Simulation summary

[HSE06@PBE] CdS in P63mc, no. 186, keeping the CdSe lattice: calculated band gap = 1.75 eV [lab value: unstrained CdS (wurtzite, P63mc): band gap = 2.42 eV (at Γ)]
[SCAN] Zr3CN in R3m, no. 160 (remark: doubtful: it includes the strain energy of another functional's geometry): formation energy = -1.27 eV/atom
[LDA] VZnO2S in P4/mmm, no. 123: magnetic moment = 0.08 μB/atom
[LDA] SnTiS4 in I-4, no. 82, uniaxial [001] strain of +3%, laterally clamped: mean distance to the nearest neighbour = 2.277 Å, shortest distance from S to its first shell of neighbours = 2.251 Å, longest distance from S to its first shell of neighbours = 2.408 Å
[rigid-ion Morse (force field)] ordered Mg0.2Zn0.8O in R3m, no. 160, ε_biax = +2% in the (10-10) plane: energy relative to the unstrained cell = 5.054 meV/atom, mean in-plane stress, positive in tension = 3.450 GPa
[GGA-PBE] Co3NiSi8 in Pmmm, +4.5% uniaxial strain along [100]: density of states within about 0.4 eV of the Fermi level = 0.290 states/eV per atom, uniaxial stress, positive in tension = 9.324 GPa
[GGA-PBE] Ni3Pd in P-6m2: Drude plasma energy (along c) = 5.662 eV, resistivity times mean free path, ρλ (mean over directions) = 5.257 10⁻¹⁶ Ω m², resistivity times mean free path, ρλ (in the basal plane) = 5.184 10⁻¹⁶ Ω m², resistivity times mean free path, ρλ (along c) = 5.410 10⁻¹⁶ Ω m²
[HSE] ZnMnTe2 in Pmmm, +2.25% biaxial strain in the (010) plane: largest spin moment on one atom = 4.384 μB
[GGA-PBEsol] Sn2LaKTe6 in P4/mmm, no. 123: formation energy = -0.53 eV/atom
[BLYP] Bi3AlSc2 in P-6m2, no. 187 (remark: doubtful: it includes the strain energy of another functional's geometry): formation energy = -0.33 eV/atom
[PET-MAD-S 1.6 (machine-learned potential)] Al3As2Sb in Imm2, no. 44: volume = 25.0 Å³/atom
[r²SCAN] AlNb4CN4 in R3m, no. 160, at p = 7.5 GPa: density of states within about 0.2 eV of the Fermi level = 0.257 states/eV per atom
[r²SCAN+D3(BJ)] trigonal Te in P3221, no. 154, ε_biax = -0.8% in the (0001) plane (remark: without LO-TO splitting): highest zone-center phonon = 137 cm-1 [lab value: unstrained Te (P3221): highest zone-centre phonon = 142 cm⁻¹ (Raman)]
[MACE-MPA-0 (machine-learned potential)] Zn5MgSe6 in R3, no. 146: elastic constant C44 = 19.41 GPa
[GGA-PBEsol] ordered Ga0.75Al0.25P in R3m, no. 160: formation energy = -0.45 eV/atom
[vdW-DF-cx] Hf5MoC4 in P-3m1: density of states within about 0.2 eV of the Fermi level = 0.374 states/eV per atom